DFT results

Compound  Symmetry  System  Method  Result  observed
SiAs4Se8  F-43m, cubic  -  r²SCAN+rVV10  magnetization M 0.00 μB per atom  -
beta-GaS  P63/mmc  -  HSE06+D3  magnetization M 0.00 μB per atom  -
sinoite (Si2ON2)  -  Te(Si)  r²SCAN, against HSE06's band edges  donor transition level below the conduction band minimum 5.01 eV; acceptor transition level relative to the valence band maximum 4.36 eV; depth of the defect's deepest level from the nearer band edge 2.25 eV  -
Ru3W  P-6m2, hexagonal  -  r²SCAN+rVV10  V/N 14.0 Å³/atom  -
RbTaSBr4  C2  -  HSE06+D3  magnetization M 0.00 μB per atom  -
TaBi24As7S48  P1, triclinic  -  HSE06  calculated electronic band gap 1.46 eV  -
Sb2Se2S  R-3m  -  HSE06  calculated smallest direct band-gap energy E_g,dir 0.31 eV  Sb2Se2S (alloy, Pnma): band gap = 1.25 eV (nanostructure, optical absorption)
CoMo3B3  Cmcm, orthorhombic  (130) facet  the study of adsorption in HSE06+D4 (starting from r²SCAN's structures)  adsorption energy of hydrogen from HSE06 with the D4 dispersion correction -1.05 eV  -
V8MgCa7O16  C2/m, monoclinic  (10-1) facet  r2SCAN  ionization potential 2.47 eV  -
Al2Ag2TeSe3  C2, monoclinic  -  r²SCAN+rVV10  magnetization M 0.00 μB per atom  -
Hg2SiTe4  I-4, tetragonal  -  HSE06  calculated electronic band gap 1.26 eV  -
cubic MoF6  -  -  HSE06+D3  formation energy per atom -2.45 eV per atom  -